Computed values

At the r2SCAN+rVV10 level, SnICl (space group P4/nmm) shows a volume of 29.2 Å³ per atom.
According to r2SCAN meta-GGA, LuOs2BC (space group Cmcm) has a volume of 13.1 Å³ per atom.
At the r2SCAN meta-GGA level, Sc3IrGa3Ge2 (space group Ima2) shows a volume of 17.9 Å³ per atom.
At the r2SCAN meta-GGA level, kotoite (magnesium orthoborate) shows a volume of 9.3 Å³ per atom. As measured, it has a volume of 9.29 Å³/atom (diffraction).
At the r2SCAN+rVV10 level, Cs2TeF6 (space group P63mc) shows a volume of 20.5 Å³ per atom.
At the r2SCAN+rVV10 level, NbMo4B2As (space group I4/mcm) shows a volume of 13.0 Å³ per atom.
At the r2SCAN meta-GGA level, LaMg2Ge2 (space group P4/mmm) shows a volume of 22.4 Å³ per atom.
According to r2SCAN meta-GGA, LaRuSi (space group P4/nmm) has a volume of 21.6 Å³ per atom. Experiment gives it a volume of 20.92 Å³/atom (diffraction).
According to r2SCAN meta-GGA, SrZnF4 (space group I41/amd) has a volume of 16.6 Å³ per atom. When SrZnF4 (I41/a) is measured, the volume is 14.42 Å³/atom (diffraction).
According to DFT (PBE), antifluorite magnesium plumbide has a volume of 27.6 Å³ per atom. When it is measured, the volume is 26.62 Å³/atom (diffraction).
According to DFT (PBEsol), SrSi4O9 (space group P-6c2) has a volume of 11.9 Å³ per atom.
At the r2SCAN meta-GGA level, Ba2Zn (space group I4/mmm) shows a volume of 43.8 Å³ per atom.
According to r2SCAN meta-GGA, Ni31Ge6Si6 (space group P3) has a volume of 11.0 Å³ per atom.
At the r2SCAN+U level, Sr2MnFeO6 (space group P-6m2) shows a volume of 11.9 Å³ per atom.
At the r2SCAN+U level, NaNbMoO6 (space group Ima2) shows a volume of 15.6 Å³ per atom.
At the r2SCAN meta-GGA level, Li2Lu2Cu2P3 (space group P-3m1) shows a volume of 15.5 Å³ per atom.